Computed values

compound & symmetry & functional & volume [Å³ per atom] & observed \\
\hline
Hf3CN2 & Fmmm, no. 69 & GGA-PBE & 12 & - \\
Si2Ge5C & P-42m, no. 111 & PET-OMat-S (machine-learned potential) & 20 & - \\
L12-ordered Au3Cu & - & GGA-PBEsol & 16 & volume 15.76 Å³/atom (diffraction) \\
CuSeS & Pmn2_1, no. 31 & PET-OMAD-S (machine-learned potential) & 17 & - \\